Computed values

* MgZn2O3 in I-4m2, (100) plane strained biaxially by -1%: DFT (PBEsol) calculated smallest valence-to-conduction band gap at the same k-point 1.374 eV; vs experiment: MgZn2O3 (alloy, P63mc): band gap = 3.99 eV (film, optical transmission)